compound, symmetry, case, functional, remark, magnetic moment per atom [μ_B/atom], experiment
orthorhombic SrMnPtAs2, F222, -, MS-B86bl, -, 0.00, -
CoPd, Pmma, -3% biaxial strain in the (001) plane, DFT-LDA, -, 1.09, "unstrained CoPd (alloy, Fm-3m): saturation moment per atom 1.165 μB (magnetic induction)"
CoPt2Ni, P4/mmm, -, DFT-LDA, -, 0.77, -
BaSrLaFeO6, F-43m, -, DFT-LDA, not the ground state, 0.30, -